MnNiF4 (space group Cmmm), neutral F vacancy (next to 1 Mn and 2 Ni), 24-atom cell by mBJ (remark: not the ground state) -> computed HOMO-LUMO gap 3.382 eV
ordered In0.8Ga0.2P0.4As0.6 (space group Cm) by PBEsol -> computed HOMO-LUMO gap 0.000 eV
In2Al2N3As (space group Pm), O at the N position (site 1 of 3), doped with 16.7% oxygen by PBE -> computed HOMO-LUMO gap 0.000 eV
wurtzite CdO (space group P63mc), Ag substituting for Cd, under -1% of biaxial strain in the (0001) plane, 5.56% Ag by PBEsol -> computed HOMO-LUMO gap 0.000 eV
Ag2LiCl2Br (space group P3m1), neutral Ag vacancy defect (next to 3 Br and 3 Cl), 24 atoms per supercell by B3LYP -> computed HOMO-LUMO gap 0.000 eV, maximum spin magnetic moment on a single atom 0.091 μ_B
ordered InP0.6Sb0.4 (space group Cm), neutral P-on-In antisite (site 5 of 5), 30 atoms per supercell by HSE06 -> computed HOMO-LUMO gap 0.060 eV
rutile-type CoF2 by HSE06 -> computed HOMO-LUMO gap 5.004 eV, maximum spin magnetic moment on a single atom 2.771 μ_B; vs experiment: ordered moment = 2.57 μB (for Co, at a low temperature)
Se (space group P3121), I substituting for Se, under -1% of biaxial strain in the (0001) plane, 1 in 27 by PBE -> computed HOMO-LUMO gap 0.000 eV
2H-WSSe, Cl at the S position, 1/8 substitution by PBE -> computed HOMO-LUMO gap 0.000 eV
In3As2Sb (space group P3m1), neutral In-on-Sb antisite, 24-atom cell by LDA -> computed HOMO-LUMO gap 0.000 eV
ordered In0.125Ga0.5Al0.375Sb0.75As0.25 (space group Pm), neutral Sb vacancy defect (site 6 of 6), 32 atoms per supercell by PBEsol -> computed HOMO-LUMO gap 0.000 eV
ordered AlP0.25As0.5Sb0.25 (space group R3m), neutral Al-on-Sb antisite, 32 atoms per supercell by HSE06 -> computed HOMO-LUMO gap 0.000 eV
ordered Ga0.5Al0.5Sb (space group R3m), neutral Ga-on-Sb antisite (next to 3 Al and 1 Ga), 28 atoms per supercell by PBE -> computed HOMO-LUMO gap 0.000 eV
YSc3Al2N6 (space group P3m1) by PBEsol -> computed HOMO-LUMO gap 0.191 eV
ordered Sc0.75In0.25N (space group Pm-3m), neutral In vacancy defect, 32 atoms per supercell by PBE -> computed HOMO-LUMO gap 0.000 eV
PbCdSeTe (space group R3m) by PBEsol -> computed HOMO-LUMO gap 0.000 eV
chalcopyrite CuBS2, neutral Cu vacancy defect, 32 atoms per supercell by PBE -> computed HOMO-LUMO gap 0.000 eV
Cu2FeSnS4 (space group Fmm2), Ag at the Cu position, 1/8 substitution by PBE -> computed HOMO-LUMO gap 0.000 eV
SnMoS4 (space group P-6m2), Se at the S position (next to 3 Mo), 1/16 substitution by PBE+D3(BJ) -> computed HOMO-LUMO gap 0.078 eV
ordered Sc0.75Al0.25N (space group Cmmm), S at the N position (next to 1 Al and 5 Sc), 1/16 substitution by AM05 -> computed HOMO-LUMO gap 0.000 eV
Bi6Te5Se (space group P3m1) by HSEsol (remark: doubtful: the step to a band edge, which was taken from another method's bands, may not hold here) -> computed HOMO-LUMO gap 0.184 eV
SiGe (space group Pmma), neutral Si vacancy, under -1.2% of biaxial strain in the (100) plane ({110} on the underlying cubic axes), 32-atom cell by PBEsol -> computed HOMO-LUMO gap 0.000 eV
InGaAl4Sb6 (space group P3m1), neutral In-on-Sb antisite (site 1 of 6), 36 atoms per supercell by WC -> computed HOMO-LUMO gap 0.000 eV
Pb2Sn4Se3Te3 (space group P2/m), neutral Te-on-Pb antisite (next to 2 Se and 4 Te), 24-atom cell by revPBE -> computed HOMO-LUMO gap 0.000 eV
2H-MoSSe, Bi at the Mo position, 1/8 substitution by rev-vdW-DF2 -> computed HOMO-LUMO gap 0.000 eV
AlB3N2P2 (space group Cm), neutral B vacancy (site 1 of 3), 32-atom cell by HSE06@PBE -> computed HOMO-LUMO gap 0.941 eV, net spin magnetisation per cell 0.999 μ_B, maximum spin magnetic moment on a single atom 0.216 μ_B
SnPb3Se4 (space group Pm-3m) by PBEsol -> computed HOMO-LUMO gap 0.000 eV
CaSbAsO6 (space group P312), neutral Ca self-interstitial, 27 atoms per supercell by HSE06@PBE -> computed HOMO-LUMO gap 2.608 eV
Ge3Si5 (space group Cm), Al substituting for Ge (site 3 of 3), 8.33% Al by GFN1-xTB (tight binding) -> computed HOMO-LUMO gap 0.000 eV
Ge6Si (space group C2/m), neutral Ge vacancy (site 2 of 6), 56-atom cell by GFN1-xTB (tight binding) -> computed HOMO-LUMO gap 0.000 eV
Ca2AuAs (space group Immm), (110) biaxial strain ε∥ = -3%, ordered-cell indexing by LDA -> computed HOMO-LUMO gap 0.000 eV
ordered Sc0.5Ga0.5N (space group R-3m), Pb at the Ga position, 1/7 substitution by PBE0 -> computed HOMO-LUMO gap 1.671 eV, net spin magnetisation per cell 1 μ_B, maximum spin magnetic moment on a single atom 0.284 μ_B